Computed values

* Ca2Au2Ga3Al (space group Cm), +2.4% uniaxial strain along [100]: MACE-MPA-0 (machine-learned potential) cell volume per atom 20.4 Å3/atom
* PbGe4SiN8 (space group I-4): PET-OMat-S (machine-learned potential) cell volume per atom 12.3 Å3/atom
* Ba2Se3 (space group P-1): PBEsol cell volume per atom 32.7 Å3/atom
* KReBr6 (space group R-3): PBEsol cell volume per atom 31.8 Å3/atom
* Cu5Al6 (space group Immm): PBEsol cell volume per atom 13.6 Å3/atom
* Sr2MgMoO6 (space group P-1): PET-OMat-S (machine-learned potential) cell volume per atom 12.7 Å3/atom [observed: volume 12.27 Å³/atom (diffraction)]
* Ag₂ZnSiS₂Te₂ (space group C2): r²SCAN cell volume per atom 24.8 Å3/atom
* Ga₃B₃As₄Sb₂ (space group P3m1), (0001)-plane biaxial strain: -3.6%: PBEsol cell volume per atom 18.7 Å3/atom
* LiBi (space group Pm3̄m): LDA cell volume per atom 22.0 Å3/atom
* galena (PbS): r²SCAN cell volume per atom 26.7 Å3/atom [observed: volume 25.98 Å³/atom (200 K, diffraction)]
* Y₈P₄TeSe₃ (space group Imm2), under 2 GPa pressure: PBEsol cell volume per atom 22.8 Å3/atom
* La₄SnPbO₁₀ (space group P2/m), uniaxial strain ∥ [010]: +1.5%: PET-OMat-S (machine-learned potential) cell volume per atom 14.2 Å3/atom